Simulation summary

## AlAs$_{2}$In$_{2}$Sb (Imm2, No. 44), -1.2% [001] uniaxial strain
DFT (LDA) results
cell volume per atom: 27.3 Å³/atom

## O$_{4}$TaV (P-4m2, No. 115)
PET-OMat-S (machine-learned potential) results
cell volume per atom: 10.3 Å³/atom

## HfN$_{4}$V$_{2}$W (P3m1, No. 156)
PET-OMat-S (machine-learned potential) results
cell volume per atom: 9.9 Å³/atom

## Mo3Si5C8 (P3m1), +1% biaxial strain in the (10-10) plane
DFT (LDA) results
cell volume per atom: 11.1 Å³/atom

## NaCl-type BaS
PET-OMat-S (machine-learned potential) results
cell volume per atom: 33.7 Å³/atom
measured: volume 32.58 Å³/atom (diffraction)

## AuBr$_{6}$Cs$_{2}$In (Fm-3m, No. 225), external pressure of 0.5 GPa
rev-vdW-DF2 results
cell volume per atom: 33.4 Å³/atom

## α-Si$_{2}$W
DFT-r2SCAN results
cell volume per atom: 13.5 Å³/atom
measured: volume 13.48 Å³/atom (diffraction)

## NbO$_{7}$ScY$_{2}$ (Cm, No. 8), (010) plane strained biaxially by -1.2%
DFT-PBE results
cell volume per atom: 15.9 Å³/atom